Calculated properties

## P$_3$Pt$_6$Rh$_2$ (I4$_1$md)
r2SCAN results
net spin moment: 0.00 μB per atom

## Mg15Sn16GeBP31 (P1)
r2SCANh results
volume per atom: 24.4 Å3/atom

## BeMo$_2$N$_4$ (P6$_3$/mmc)
r2SCAN results
volume per atom: 10.2 Å3/atom

## Co$_3$Fe$_4$Pt (R$\bar{3}$m)
r2SCAN results
mean formation energy of a set of vacancies: 1.03 eV

## wurtz-stannite AgCd$_2$GaS$_4$
HSE06 results
calculated minimum vertical gap between the valence and conduction bands: 2.23 eV
experiment: band gap = 2.15 eV (300 K)

## OsIr (R-3m), slab: large
r2SCAN results
remark: +0.04 eV on another face
ΔE_O* (r2SCAN): -0.41 eV

## Y4BiSb3 (Pm-3m), (100) surface, slab: large
RPBE results
adsorption energy of atomic hydrogen at the GGA-RPBE level: 0.85 eV
ΔE$_{ads}$(CO) at the RPBE level: -0.46 eV
ΔE_H* − ΔE_CO* from RPBE: 1.31 eV

## O$_7$Pb$_2$Y$_2$ (Fd$\bar{3}$m), (111) surface
r2SCAN results
remark: may be polar
γ$_{surf}$: 1.03 J m⁻²

## Ga$_2$Pt$_3$Si$_4$ (C2/m)
r2SCAN results
net spin moment: 0.00 μB per atom

## Ga$_4$O$_{24}$PbSc$_{11}$ (P1)
HSE06 results
calculated bandgap: 2.00 eV

## Cu6Mg3As4S12 (R3)
HSE06 results
calculated bandgap: 2.00 eV

## Ba$_4$Cu$_2$FMgO$_5$ScSeTe (P4/nmm)
HSE06+D3 results
volume per atom: 17.5 Å3/atom

## Be$_2$C$_2$Ti (P$\bar{3}$m1)
r2SCAN results
modulus of rigidity: 223 GPa
Young's modulus: 507 GPa

## B$_{10}$F$_2$Li$_2$MgV$_4$ (R$\bar{3}$m)
r2SCAN results
volume per atom: 9.7 Å3/atom

## InLiO$_4$Zn$_2$ (I4/mmm)
r2SCAN results
crystallographic density D$_x$: 6.49 g/cm3
decomposition energy (negative if stable): 63 meV per atom
cohesive energy (E$_{coh}$): 4.00 eV atom⁻¹

## Au$_8$PdRh$_6$Ru$_9$ (C2/m)
r2SCAN results
net spin moment: 0.00 μB per atom

## inverse Heusler CoFe$_2$Si (F$\bar{4}$3m), (210) surface
r2SCAN results
workfunction: 4.34 eV

## Al$_2$PbS$_3$ (P$\bar{3}$1m)
r2SCAN results
bulk modulus: 49 GPa

## Co$_6$TiW (Fm$\bar{3}$m)
r2SCAN results
modulus of rigidity: 97 GPa
Young's modulus: 258 GPa

## FeNi$_2$Zn (I4/mmm), (110) surface
r2SCAN results
γ$_{surf}$: 2.31 J m⁻²

## O$_6$PbV$_2$ (C2/m)
r2SCAN results
net spin moment: 0.00 μB per atom

## Cd$_5$Cs$_4$MgS$_6$Te$_2$ (P2$_1$)
r2SCAN+rVV10 results
volume per atom: 31.1 Å3/atom

## Al$_2$B$_9$Fe$_9$ (Cmcm)
r2SCAN results
surface energy for the energetically favored orientation and termination: 2.04 J m⁻²
work function of the most stable termination of the lowest-energy surface: 4.04 eV
Al fraction of the lowest-energy surface in top view: 89 %

## Ge$_2$Mg$_2$Sr (I4/mmm)
r2SCAN results
crystallographic density D$_x$: 4.00 g/cm3
decomposition energy (negative if stable): -9 meV per atom
cohesive energy (E$_{coh}$): 3.12 eV atom⁻¹
total density of states (TDOS) at E$_F$: 0.23 per eV per atom